{"formula": "Mg2 S8 Sc1 Ti3", "sg": "R-3m", "case": "neutral vacant Ti site (Vac_Ti), 28-atom cell", "xc": "GGA-PBEsol", "density of electronic states g(E) within roughly 0.4 eV on either side of the Fermi level [states/eV per atom]": 0.323}
{"formula": "α-SrTa2O6", "xc": "HSE", "unit cell dimension a [Å]": 11.05, "unit-cell parameter b [Å]": 7.634, "c-axis lattice parameter [Å]": 5.627, "lab value": "a = 11.013, b = 7.632, c = 5.621 Å (diffraction, on the paper's own axes)"}
{"formula": "NbPtPd4", "sg": "Cmmm", "case": "(100) surface, 7.8 Å film", "xc": "OFR2", "remark": "doubtful: it includes the strain energy of another functional's geometry", "specific surface energy [J m-2]": 2.1}
{"formula": "F1 Mn1 O3 Sr2(1 0 0) surface", "sg": "P4/nmm", "case": "5.7 Å film", "xc": "HSE", "remark": "not the ground state; doubtful", "E_vac − E_CBM [eV]": 2.4}
{"formula": "S5 Se1 Ta2 W1", "sg": "Cm", "xc": "rVV10", "lowest optical-branch frequency at the BZ center (negative for an imaginary mode) [cm-1]": 103.6}
{"formula": "CaAu2In2", "sg": "P-1", "xc": "r²SCAN-L", "density of electronic states g(E) within roughly 0.4 eV on either side of the Fermi level [states/eV per atom]": 0.320}
{"formula": "Fe7Co", "sg": "I4/mmm", "xc": "r²SCAN", "density of electronic states g(E) within roughly 0.4 eV on either side of the Fermi level [states/eV per atom]": 0.620, "spin polarization near E_F [%]": -54.72, "maximum spin magnetic moment on a single atom [μB]": 2.812}
{"formula": "C2 N4 Si1", "sg": "Pn-3m", "xc": "HSE", "computed largest E_g near the Fermi energy [eV]": 5.586, "computed gap between the highest occupied and lowest unoccupied levels [eV]": 5.586}
{"formula": "Co2 Fe3 Mn1", "sg": "P-3m1", "xc": "r²SCAN-L", "computed energy band gap [eV]": 0.0}
{"formula": "Nb5 Si3", "sg": "Fmmm", "xc": "WC", "density of electronic states g(E) within roughly 0.4 eV on either side of the Fermi level [states/eV per atom]": 0.425}
{"formula": "Mo2 Se3 Te1", "sg": "R3m", "case": "neutral vacant Se site (Vac_Se) (site 1 of 3), 24-atom cell, from the pure elements", "xc": "r²SCAN", "remark": "doubtful: it includes the strain energy of another functional's geometry", "formation enthalpy [eV]": 3.1}
{"formula": "Ca1 Pd2 Sb1", "sg": "Pnma", "xc": "r²SCAN", "heat of formation [eV/atom]": -0.8}